Calculated properties

At the hybrid DFT (HSE06) level, Lu5YO9 in P3m1 (on the lattice of La5YO9) shows a calculated band-gap energy of 4.3 eV.

According to r2SCAN+D3(BJ), tricarbon disulfide in Cmce has a calculated band-gap energy of 2.0 eV.

According to DD-r2SCANH, InAl₅PAs₅ in Pmm2 has a calculated band-gap energy of 2.1 eV.

According to TPSSh, BaSb₂Al₂O₇ in R32 (+2.4% uniaxial strain along [11-20], other dimensions held) has a calculated band-gap energy of 4.2 eV.

At the hybrid DFT (HSE06) level, GaAl₂N₃ in Imm2 (-2% biaxial strain in the (001) plane) shows a calculated band-gap energy of 4.4 eV. Experimentally, GaAl2N3 (alloy, P63mc) has a band gap of 4.87 eV (film, optical transmittance and reflectance).

According to HSE12s, cubic indium(III) nitride (-4.5% biaxial strain in the (110) plane, other dimensions held) has a calculated band-gap energy of 0.9 eV. In the lab, unstrained InN (zincblende, F-43m) shows a band gap of 0.61 eV (direct).

According to HSE12s, B20 PdAl (+1.5% shear strain between [110] and [001]) has a calculated band-gap energy of 0.0 eV.

At the HISS level, PtRh₂ in Cmcm shows a calculated band-gap energy of 0.0 eV.

According to hybrid DFT (HSE06), BaMgBiBr in R3̄m has a calculated band-gap energy of 1.7 eV.

At the optB86b-vdW level, L21 ScCo₂Sn shows a calculated band-gap energy of 0.0 eV.

According to B3PW91, Cu₂MgGeSe₄ in I4̄2m (on the lattice of Cu2CdGeSe4) has a calculated band-gap energy of 1.4 eV.

At the BEEF-vdW level, RhCu2Al in F-43m shows a calculated band-gap energy of 0.0 eV.

At the rev-vdW-DF2 level, CsPb2F5 in I4/mmm shows a calculated band-gap energy of 3.6 eV.

According to DD-r2SCANH, LuBiO₄ in C2/c has a calculated band-gap energy of 2.4 eV.

According to rVV10, Hf2PtS5Se in P3m1 (+1% uniaxial strain along [1-100]) has a calculated band-gap energy of 0.6 eV.

At the DFT (LDA) level, ZrWMo₂ in Fm3̄m shows a calculated band-gap energy of 0.0 eV.